Calculated properties

LiNO3 (R-3c), +1.5% uniaxial strain along [1-100], other dimensions held by HSE06@PBE => calculated band gap E_g 5.23 eV
Co2NiAg3 (P3m1) by MACE-MPA-0 (machine-learned potential) => formation enthalpy 0.33 eV atom⁻¹
Au2C2N2SeS (Pm) by hybrid DFT (HSE06) (remark: doubtful: it includes the strain energy of another functional's geometry) => formation enthalpy 0.43 eV atom⁻¹
LiN3 (R-3m), +2.25% shear strain between [0001] and [1-100] by DFT (r2SCAN) => calculated band gap E_g 3.90 eV
FeCo3Ni3 (P6_3/m), -1.2% biaxial strain in the (0001) plane by rVV10 => magnetization M 1.31 Bohr magnetons per atom
Ni2AgPb (I4/mmm) by DFT (r2SCAN) => density of states within about 0.4 eV of the Fermi energy 0.617 states/eV per atom, structural energy difference relative to the I4/mmm form 0.53 meV atom⁻¹
R-Nb2O5 (C2/m), +1.5% biaxial strain in the (100) plane by DFT (PBEsol) => volume per atom 14.1 Å³/atom [experiment: unstrained Nb2O5 (C2/m): volume = 14.64 Å³/atom (diffraction)]
HfZrLiCuSn4 (Pmm2) by DFT (r2SCAN) => volume per atom 20.2 Å³/atom
Co2Ga3 (P-3m1), -1% uniaxial strain along [0001] by SevenNet-0 (machine-learned potential) => volume per atom 13.6 Å³/atom
BaCuZnGe2 (I-4m2) by HSE12 => density of states within about 0.2 eV of the Fermi energy 0.219 states/eV per atom, Hill-averaged shear modulus G_H 47.60 GPa, Hill-averaged Young's modulus 114.3 GPa, elastic constant C11 120.9 GPa, elastic constant C12 32.42 GPa, elastic constant C13 39.34 GPa
Mo2VSi2 (P4/mbm), -2.4% biaxial strain in the (001) plane by DFT (r2SCAN) => volume per atom 13.6 Å³/atom
NbSb6O12 (R-3) by DFT-LDA (remark: doubtful: it includes the strain energy of another functional's geometry) => formation enthalpy -1.63 eV atom⁻¹
C3H6CrN2O6 (P21/m), -2.25% biaxial strain in the (001) plane, other dimensions held by SG4 => calculated band gap E_g 1.34 eV
NiAs-type VS (P63/mmc), at 5 GPa by vdW-DF3-opt1 => density of states within about 0.2 eV of the Fermi energy 0.712 states/eV per atom, Fermi-surface average of v_F 3.779 10⁵ m/s
kesterite Cu2ZnSnS4 by hybrid DFT (HSE06) => calculated direct band gap 1.354 eV
Zn6S3Se2Te (R3m) by MS0 => harmonic mean of the directional hole effective masses 0.308 m_0